Computed values

Crystal; Space group; System; Theory; Remark; Result; measured
PbCd; P-6m2, No. 187; -; PET-MAD-S 1.6 (machine-learned potential); without LO-TO splitting; maximum zone-center phonon frequency (no LO-TO splitting) 93 cm^-1; -
InAgCs₂Cl₆ double perovskite; Fm-3m, No. 225; -2% uniaxial strain along [111]; MACE-MPA-0+D3(BJ) (machine-learned potential); -; atomic volume 29.1 Å3/atom; unstrained InAgCs2Cl6 (Fm-3m): volume 28.68 Å³/atom (213 K, diffraction)
HfLaKO₄; P4/nmm, No. 129; -; revPBE; doubtful; mh* (harmonic average over directions) 6.223 m_e; -
AlGaNi₆; P4/mmm, No. 123; at 4.5 GPa; PBE; -; total magnetic moment per atom 0.19 Bohr magnetons per atom; -